First-principles data

Compound	Symmetry	System	Method	Remark	Volume [Å³ per atom]	experiment
VGe2Sb	R3m, #160	-	DFT (PBEsol)	-	19.1	-
NbWSe2Te2	P3m1, #156	biaxially strained by -2% in the (0001) plane	DFT-LDA	-	21.7	-
Ni4SiGeO8	F-43m, #216	biaxially strained by -3% in the (001) plane	rigid-ion Morse (force field)	-	9.5	-
InGaAlSb3	P3m1, #156	-	RPBE	-	33.1	-
BiSc3SeTe5	Cm, #8	-	DFT-LDA	-	28.4	-
GdB5C	P4mm, #99	-	DFT (PBE)	-	9.5	-
FeCo3	Pmm2, #25	biaxially strained by +1% in the (001) plane	EAM (force field)	-	11.3	-
antifluorite Li2Se	Fm-3m	-	DFT (PBE)	-	18.0	volume 18.05 Å³/atom (diffraction)
LiMnPO4	R-3	-	PET-OMat-S (machine-learned potential)	not the ground state	12.3	LiMnPO4 (Pnma): volume 10.81 Å³/atom (diffraction)
WSSe	Pm, #6	biaxially strained by -3.6% in the (001) plane	GFN1-xTB (tight binding)	-	16.8	-
4H-SiC	P63mc, #186	uniaxial [0001] strain of +1%	DFT (PBEsol)	-	10.4	unstrained SiC (R3m): volume 10.33 Å³/atom (diffraction)
Co3TeO6	R-3, #148	-	CHGNet 0.3.0 (machine-learned potential)	doubtful: it relaxed to a cell whose proportions differ from the given one's by over 8%	11.6	Co3TeO6 (C2/c): volume 11.28 Å³/atom (292 K, diffraction)
CuGa5Se8	P-42m, #111	-	PET-MAD-S 1.6 (machine-learned potential)	-	24.0	-
RuCuAl	F-43m, #216	biaxially strained by +1.5% in the (111) plane	DFT (PBE)	-	15.3	-
B1 NbC	-	-	DFT (PBE)	-	11.3	volume 11.16 Å³/atom (diffraction)
In5P2As3	Imm2, #44	biaxially strained by -0.75% in the (010) plane	GFN1-xTB (tight binding)	-	27.2	-